First-principles data

formula, space group, system, theory, V/N [Å³/atom], measured
triclinic PtSSe, #2, "P-1 ordering, 54% unlike pairs", PBE+D3(BJ), 19, -
trigonal Fe2Co3Ni, #156, "biaxial ε∥ = +3%, (11-20) plane", MACE-MPA-0 (machine-learned potential), 12, -
rhombohedral Ga7P4As3, #146, "biaxial ε∥ = +0.5%, (0001) plane", PET-MAD-S 1.6 (machine-learned potential), 21, -
HfZrO4, Cmmm, +2% uniaxial strain along [001], LAK, 13, -
InN, -, -, PET-OMat-S (machine-learned potential), 16, volume 15.39 Å³/atom (diffraction)
monoclinic ordered Ga0.75Al0.25As0.5P0.5, #8, -, PBEsol, 21, -
cubic TiNi4Al, #216, "biaxial ε∥ = -0.8%, (001) plane", r²SCAN, 12, -
Cs2SnCdCl6, P4/mmm, -, MACE-MPA-0 (machine-learned potential), 33, -
rock-salt ScSb, #225, -, revPBE, 26, volume 25.14 Å³/atom (diffraction)
kochkarite (PbBi4Te7), P-3m1, at 4 GPa, rev-vdW-DF2, 32, -
orthorhombic ordered Ba0.5Sr0.5HfO3, #65, -, MACE-MPA-0 (machine-learned potential), 14, -
tetragonal AgO4I, #121, "biaxial ε∥ = -1%, (001) plane", PBE+D3(BJ), 16, unstrained AgO4I (I41/a): volume 14.51 Å³/atom (diffraction)